{"compound": "BiSbSeTe2", "system": "isolated sheet, +3.2% in-plane uniaxial strain perpendicular to the shortest lattice vector, other dimensions fixed", "method": "HSE06@PBE", "calculated band gap E_g [eV]": 0.91}
{"compound": "trigonal Mg8S4Se3Te", "space_group": "#156", "method": "B3LYP", "calculated band gap E_g [eV]": 2.67}
{"compound": "hexagonal Ni2CaSi", "space_group": "#194", "method": "revTPSS", "calculated band gap E_g [eV]": 0.00}
{"compound": "trigonal ordered Ge0.5Si0.5N", "space_group": "#156", "method": "HSE", "calculated band gap E_g [eV]": 2.11}
{"compound": "rhombohedral HfSiCN", "space_group": "#160", "method": "rev-vdW-DF2", "calculated band gap E_g [eV]": 0.00}
{"compound": "orthorhombic Co3MgO4", "space_group": "#25", "system": "P = 10 GPa", "method": "GGA-PBE", "calculated band gap E_g [eV]": 0.00}
{"compound": "TiSSe", "space_group": "R3m", "method": "r²SCAN+rVV10", "remark": "doubtful: so small a gap may close between the k-points", "calculated band gap E_g [eV]": 0.03}
{"compound": "tetragonal ordered Sc0.8In0.2N", "space_group": "#87", "system": "+2% biaxial strain in (001), no Poisson relaxation", "method": "HSE", "calculated band gap E_g [eV]": 2.02}
{"compound": "Ga3P2As", "space_group": "Cc", "system": "-1% biaxial strain in the (001) plane", "method": "HSE06@PBE", "calculated band gap E_g [eV]": 2.08}
{"compound": "hexagonal Ga2InN3", "space_group": "#186", "system": "-1% equibiaxial strain in (0001)", "method": "GLLB-SC", "calculated band gap E_g [eV]": 1.20}
{"compound": "α-caesium chloride", "system": "+0.75% equibiaxial strain in (001)", "method": "AM05", "calculated band gap E_g [eV]": 5.27, "expt.": "unstrained CsCl (Pm-3m): band gap = 8.1 eV"}
{"compound": "A-type lanthanum sesquioxide", "method": "PBE0@PBE", "remark": "doubtful: the step to a band edge, which was taken from another method's bands, may not hold here", "calculated band gap E_g [eV]": 6.47, "expt.": "band gap = 5.7 eV"}
{"compound": "trigonal YInO3", "space_group": "#156", "method": "GW (G0W0@PBE)", "calculated band gap E_g [eV]": 3.16, "expt.": "YInO3 (P63cm): band gap = 3.8 eV (powder, diffuse reflectance edge)"}
{"compound": "Mg2Zn2Se3Te", "space_group": "P3m1", "method": "PBE0", "calculated band gap E_g [eV]": 2.32}
{"compound": "hexagonal CuAuCs6O2", "space_group": "#187", "method": "r²SCAN0", "calculated band gap E_g [eV]": 3.33}
{"compound": "rhombohedral Sn2CuAgNi4", "space_group": "#166", "system": "-0.8% equibiaxial strain in (0001)", "method": "GGA-PBE", "calculated band gap E_g [eV]": 0.00}